{"compound": "LaNdAcMnPO3Te", "space_group": "R-3m", "method": "DFT-HSE06", "remark": "4f moments left out", "largest atomic moment [μB]": 4.22, "magnetisation [T]": 0.00, "lead of parallel spins over the best other order [meV per magnetic atom]": -231}
{"compound": "FeCl2", "space_group": "I-42d", "measured": "FeCl2 (CdCl2 type, R-3m): ordered moment 4.5 μB (for Fe, extrapolated to 0 K); FeCl2 (phase not stated): saturation magnetisation 0.758 T (single crystal, along c, 1.3 K, field-induced saturation of a metamagnet)", "method": "r2SCAN+U+rVV10", "largest atomic moment [μB]": 3.49, "magnetisation [T]": 0.00, "lead of parallel spins over the best other order [meV per magnetic atom]": -27.4}
{"compound": "Cu4Ni5V6", "space_group": "P42/mnm", "method": "DFT-r2SCAN", "largest atomic moment [μB]": 1.58, "magnetisation [T]": 0.00, "size of the spin polarisation at Fermi level [%]": 0.00, "lead of parallel spins over the best other order [meV per magnetic atom]": -5.4}
{"compound": "Mn4B6PoO12", "space_group": "I-43m", "method": "r2SCAN+U", "largest atomic moment [μB]": 4.10, "magnetisation [T]": 0.00, "lead of parallel spins over the best other order [meV per magnetic atom]": -16.2}
{"compound": "NbNiYO5", "space_group": "P21/c", "method": "r2SCAN+U", "largest atomic moment [μB]": 1.63, "magnetisation [T]": 0.00, "lead of parallel spins over the best other order [meV per magnetic atom]": -9}
{"compound": "Zn2Fe5V3", "space_group": "R3m", "method": "DFT-r2SCAN", "largest atomic moment [μB]": 2.69, "magnetisation [T]": 0.00, "size of the spin polarisation at Fermi level [%]": 0.00}
{"compound": "Fe2NbHf3", "space_group": "Fd-3m", "method": "DFT-r2SCAN", "largest atomic moment [μB]": 2.34, "magnetisation [T]": 0.00, "size of the spin polarisation at Fermi level [%]": 0.00, "lead of parallel spins over the best other order [meV per magnetic atom]": -43.6}
{"compound": "FeTi4C3", "space_group": "Pmma", "method": "DFT-r2SCAN", "remark": "the magnetic order is undecided", "largest atomic moment [μB]": 2.76, "magnetisation [T]": 0.18, "size of the spin polarisation at Fermi level [%]": 11}
{"compound": "Li2Fe(O2)(PO4)", "space_group": "P21/m", "method": "r2SCAN+U", "largest atomic moment [μB]": 3.92, "magnetisation [T]": 0.00, "lead of parallel spins over the best other order [meV per magnetic atom]": -41.1}
{"compound": "Ba6Si", "space_group": "P-62m", "method": "DFT-r2SCAN", "largest atomic moment [μB]": 0.10, "magnetisation [T]": 0.00, "size of the spin polarisation at Fermi level [%]": 0.00}
{"compound": "MnFeCoGe", "space_group": "F-43m", "measured": "saturation moment per atom 1.052 μB (5 K, SQUID magnetometry)", "method": "DFT-r2SCAN", "largest atomic moment [μB]": 2.97, "magnetisation [T]": 1.03, "size of the spin polarisation at Fermi level [%]": 81, "lead of parallel spins over the best other order [meV per magnetic atom]": 16}
{"compound": "MoSn2Te5", "space_group": "P-1", "method": "r2SCAN+rVV10", "largest atomic moment [μB]": 2.22, "magnetisation [T]": 0.00, "size of the spin polarisation at Fermi level [%]": 0.00, "lead of parallel spins over the best other order [meV per magnetic atom]": -29}
{"compound": "Mn3VNbSc", "space_group": "P63mc", "method": "DFT-r2SCAN", "largest atomic moment [μB]": 2.64, "magnetisation [T]": 0.46, "size of the spin polarisation at Fermi level [%]": 17}
{"compound": "Mn2ZnCd3Lu3Tl3LiKS13", "space_group": "P3m1", "method": "DFT-r2SCAN", "largest atomic moment [μB]": 4.18, "magnetisation [T]": 0.00, "lead of parallel spins over the best other order [meV per magnetic atom]": -95}
{"compound": "SnFe2NiO6", "space_group": "Pnnm", "method": "r2SCAN+U", "largest atomic moment [μB]": 3.76, "magnetisation [T]": 0.00, "lead of parallel spins over the best other order [meV per magnetic atom]": -180}
{"compound": "CaMn2Co5", "space_group": "P63/mmc", "method": "DFT-r2SCAN", "largest atomic moment [μB]": 3.70, "magnetisation [T]": 1.64, "size of the spin polarisation at Fermi level [%]": 50, "lead of parallel spins over the best other order [meV per magnetic atom]": 7}
{"compound": "marcasite-type NaO2", "method": "r2SCANh", "largest atomic moment [μB]": 0.31, "magnetisation [T]": 0.00, "lead of parallel spins over the best other order [meV per magnetic atom]": -9}
{"compound": "Zr2CrAsSe4", "space_group": "P3m1", "method": "r2SCAN+rVV10", "remark": "the magnetic order is undecided", "largest atomic moment [μB]": 2.94, "magnetisation [T]": 0.18, "size of the spin polarisation at Fermi level [%]": 26, "lead of parallel spins over the best other order [meV per magnetic atom]": 0.0}
{"compound": "Co2Ba2O5", "space_group": "Pnma", "method": "r2SCAN+U", "largest atomic moment [μB]": 2.80, "magnetisation [T]": 0.00, "lead of parallel spins over the best other order [meV per magnetic atom]": -202}
{"compound": "Mn3CdSe4", "space_group": "Pmma", "method": "DFT-HSE06", "largest atomic moment [μB]": 4.49, "magnetisation [T]": 0.00, "lead of parallel spins over the best other order [meV per magnetic atom]": -89}
{"compound": "AlFe2Li", "space_group": "I4/mmm", "method": "DFT-r2SCAN", "remark": "the magnetic order is undecided", "largest atomic moment [μB]": 2.67, "magnetisation [T]": 0.00, "size of the spin polarisation at Fermi level [%]": 0.00, "lead of parallel spins over the best other order [meV per magnetic atom]": -4}
{"compound": "Ni3FeTb4C3", "space_group": "Ama2", "method": "DFT-r2SCAN", "remark": "4f moments left out", "largest atomic moment [μB]": 1.66, "magnetisation [T]": 0.00, "size of the spin polarisation at Fermi level [%]": 0.00, "lead of parallel spins over the best other order [meV per magnetic atom]": -15}
{"compound": "Al2Co", "space_group": "P21/c", "method": "DFT-r2SCAN", "remark": "the magnetic order is undecided", "largest atomic moment [μB]": 0.30, "magnetisation [T]": 0.07, "size of the spin polarisation at Fermi level [%]": 29, "lead of parallel spins over the best other order [meV per magnetic atom]": 4}
{"compound": "Al8Fe21O40", "space_group": "P1", "method": "r2SCAN+U", "largest atomic moment [μB]": 3.94, "magnetisation [T]": 0.64, "lead of parallel spins over the best other order [meV per magnetic atom]": -34}